| formula | symmetry | system | functional | remark | result | lab value |
|---|---|---|---|---|---|---|
| cubic InN | - | -2% isotropic strain within the (001) plane | GFN1-xTB (tight binding) | - | lowest Γ-point phonon frequency excluding acoustic modes (imaginary reported as negative) 432.4 cm⁻¹ | - |
| CoAl2 | P-3m1 | - | GGA-PBEsol | - | incompressibility 125 GPa | - |
| ordered Sr0.5Ca0.5TiO3 | I-42m | - | GGA-PBEsol | without LO-TO splitting | highest Γ-point phonon frequency 815 cm⁻¹ | - |
| cesium niobium oxide Cs3NbO8 | I-42m | - | vdW-DF-cx | - | calculated band-gap energy 2.82 eV | - |
| FeNi2Ge | P4/mmm | -1% biaxial strain in the (001) plane | LDA | not the ground state | net magnetic moment μ 0.57 Bohr magnetons per atom | - |
| ordered In0.25Ga0.375Al0.375N | Pm | -1% isotropic strain within the (001) plane | mBJ | - | effective mass of electrons 0.29 m0 | - |
| Cs2FeCdC6N6 | Fm-3m | -2.4% isotropic strain within the (001) plane | SevenNet-0 (machine-learned potential) | - | volume per atom 19.2 Å³/atom | - |
| BaSrCaMgGe2O8 | P3m1 | - | GGA-PBE | - | E_form -2.45 eV/atom | - |
| lanthanum nickel aluminum oxide La2NiAlO6 | P4/mmm | - | PET-OMat-S (machine-learned potential) | - | modulus of rigidity (Hill average) 105.8 GPa; Hill Young's modulus EH 263.9 GPa; elastic stiffness coefficient c11 318.9 GPa; elastic stiffness coefficient c12 106.1 GPa; elastic stiffness coefficient c13 107.1 GPa; elastic stiffness coefficient c33 289.6 GPa | - |
| ordered LiGa0.5Al0.5O2 | C2/m | (001) in-plane biaxial strain of +3%, no out-of-plane cell relaxation | GGA-PBEsol | - | ΔE vs. the undeformed cell 14.17 meV/atom; mean in-plane normal stress in the tension-positive convention 8.227 GPa | - |
| C40 VSi2 | P6422 | - | vdW-DF-cx | - | volume per atom 12.7 Å³/atom | volume 12.82 Å³/atom (diffraction) |
| intermetallic NbCr | R-3m | - | GGA-PBE | - | volume per atom 15.4 Å³/atom | - |